Ga2 Ge3 Te6 in R3m, +1% biaxial strain in the (0001) plane
functional: rev-vdW-DF2
out-of-plane strain ε⊥ for the (0001) orientation: -1.138 %

plattnerite (lead dioxide), +1.6% uniaxial strain along [110]
functional: SCAN
volume per atom: 14.5 Å³ per atom
experiment: unstrained PbO2 (P42/mnm): volume = 13.88 Å³/atom (diffraction)

TiW3C2 in P63/mmc
functional: SevenNet-0 (machine-learned potential)
remark: without LO-TO splitting
maximum zone-center phonon frequency (no LO-TO splitting): 542 cm^-1

O4 S1 Zn2 in P2/c, +1.5% biaxial strain in the (001) plane, other dimensions held
functional: LDA
electron band mass: 0.39 m_e

Cu5 Pt1 in P2/m
functional: GGA-PBE
formation energy from the elements: -0.08 eV per atom

3C-barium ruthenate, +1% uniaxial strain along [111]
functional: GGA-PBEsol
remark: doubtful
net magnetic moment μ: 0.23 μ_B/atom
experiment: unstrained BaRuO3 (3C cubic perovskite, Pm-3m): saturation moment per atom = 0.16 μB

MnFePd3Ni3 in Amm2
functional: GGA-PBEsol
a-axis length: 3.682 angstrom
b-axis lattice constant: 7.446 angstrom
length of lattice vector c: 7.314 angstrom
calculated density: 10.04 g/cm^3
avg. NN distance rNN: 2.549 angstrom
shortest center-to-vertex distance in the Ni coordination polyhedron: 2.541 angstrom

Fe1 Mn1 Ni6 in Fm3̄m
functional: MACE-MPA-0 (machine-learned potential)
volume per atom: 11.3 Å³ per atom

wolframite-type scandium tantalate
functional: SevenNet-0+D3(BJ) (machine-learned potential)
volume per atom: 11.8 Å³ per atom

In2NiSn in Fm-3m
functional: GGA-PBE
calculated density: 7.651 g/cm^3
avg. NN distance rNN: 3.061 angstrom
a-axis length: 7.070 angstrom
mean bond length between the In site and its 8 nearest neighbours: 3.061 angstrom

Co2 Sn2 Th1 in P4/nmm, spins alternating (110) planes
functional: rVV10
remark: doubtful: it includes the strain energy of another functional's geometry
E − E(FM start): -0.03 meV per Co atom

TiO2-II in Pbcn
functional: GGA-PBEsol
S-wave velocity of the polycrystalline material: 4.494 km/s
ΘD (elastic): 692.8 K
experiment: TiO2 (P42/mnm): Debye temperature = 781 K (from elastic constants, from Voigt-Reuss-Hill speeds of measured elastic constants); TiO2 (rutile, P42/mnm): transverse speed of sound = 5.076 km/s (single crystal, 298 K, Hill average from single-crystal constants, Brillouin scattering)

CGeSi4 in Imm2, -3% uniaxial strain along [100]
functional: GGA-PBEsol
electronic density of states near the Fermi level (within about 0.2 eV): 0.152 states/eV per atom
energy difference ΔE with respect to the unstrained lattice: 7.132 meV atom⁻¹
axial stress under uniaxial loading (tensile positive): -3.926 GPa

Ni2In in P63/mmc, on the lattice of Cu2In
functional: GGA-PBEsol
remark: doubtful
electronic density of states near the Fermi level (within about 0.2 eV): 0.811 states/eV per atom

BiAs3Se3Te3, sheet
functional: GGA-PBEsol
formation energy from the elements: -0.07 eV per atom

calcite-type cadmium carbonate, +4.5% biaxial strain in the (0001) plane, other dimensions held
functional: GGA-PBEsol
avg. NN distance rNN: 1.521 angstrom
shortest center-to-vertex distance in the C coordination polyhedron: 1.303 angstrom
largest C–ligand distance in the first coordination shell: 1.303 angstrom

anti-Ruddlesden–Popper Ca₄As₂O in I4/mmm, -1% uniaxial strain along [001]
functional: MACE-MPA-0 (machine-learned potential)
volume per atom: 23.1 Å³ per atom

Nb1 S1 Te1 in P6̄m2
functional: PBE+D3(BJ)
total DOS at the Fermi energy: 1.386 states/eV per atom

Bi4 S5 Se1, ultrathin sheet
functional: r2SCAN+D3(BJ)
formation energy from the elements: -0.38 eV per atom

Hf1 Pd1 S4 in P2/m
functional: r2SCAN+rVV10
G_VRH: 22.87 GPa
E_VRH: 57.37 GPa
Voigt-Reuss-Hill Poisson ratio ν_VRH: 0.254

In1 N2 Sc1 in R3̄m, at 2 GPa
functional: PET-MAD-S 1.6+D3(BJ) (machine-learned potential)
lowest zone-center optical phonon frequency (negative if imaginary): 164.4 cm^-1

Y2InGaO6 in P-6m2
functional: HSE06@PBE
calculated energy band gap: 3.89 eV

Zr3Sn in Fm-3m
functional: SevenNet-0 (machine-learned potential)
volume per atom: 22.4 Å³ per atom
experiment: Zr3Sn (Pm-3n): volume = 22.31 Å³/atom (diffraction)

Si3 Sn1 in R3m, -0.75% biaxial strain in the (0001) plane
functional: GGA-PBEsol
energy difference ΔE with respect to the unstrained lattice: 1.238 meV atom⁻¹
mean in-plane stress (negative in compression): -1.161 GPa